DFT results

When a neutral O vacancy (next to 1 Ga and 1 Ge) in Sr3Ga3Ge2TaO14 [P321] (46-atom cell) is calculated with HSE, the calculated widest gap near the Fermi level is 4.615 eV and the calculated gap between filled and empty levels is 4.615 eV.
When a neutral oxygen-site vacancy ($\mathrm{V_{O}}$) (site 12 of 12) in MoO$_{3}$ [P1, no. 1] (32-atom cell) is calculated with AM05, the calculated widest gap near the Fermi level is 0.962 eV and the calculated gap between filled and empty levels is 0.000 eV. In experiments on undoped MoO3 (Pnma), the band gap is 2.8 eV (powder, diffuse reflectance).
We ran HSE on a fluorine-on-oxygen substitution ($\mathrm{F_{O}}$) in BaTlO$_{6}$I [P312, no. 149] (1 in 18) and found that its calculated widest gap near the Fermi level is 1.497 eV, its calculated gap between filled and empty levels is 1.497 eV, its net spin moment of the cell is 1 μB and its largest spin moment on one atom is 0.229 μB.
When Cd5ZnS2Te4 [Pm] is calculated with optB88-vdW, the calculated widest gap near the Fermi level is 0.337 eV and the calculated gap between filled and empty levels is 0.337 eV.
When a hydrogen-on-oxygen substitution ($\mathrm{H_{O}}$) (site 3 of 6) in δ′-SrSiO$_{3}$ (1 in 24) is calculated with RS-DDH (remark: doubtful), the calculated widest gap near the Fermi level is 4.203 eV.
We ran HSE on NaSr$_{4}$B$_{3}$N$_{6}$ [Im$\bar{3}$m, no. 229] and found that its calculated widest gap near the Fermi level is 3.111 eV and its calculated gap between filled and empty levels is 3.111 eV.
When an iodine-on-chlorine substitution ($\mathrm{I_{Cl}}$) in cubic perovskite TlMnCl$_{3}$ [Pm$\bar{3}$m, no. 221] (1 in 18) is calculated with GGA-PBEsol, the calculated widest gap near the Fermi level is 1.954 eV and the calculated gap between filled and empty levels is 1.954 eV.
We ran HSE on KFeMo$_{2}$O$_{8}$ [P$\bar{3}$, no. 147] and found that its calculated widest gap near the Fermi level is 3.640 eV, its calculated gap between filled and empty levels is 3.640 eV and its largest spin moment on one atom is 4.218 μB.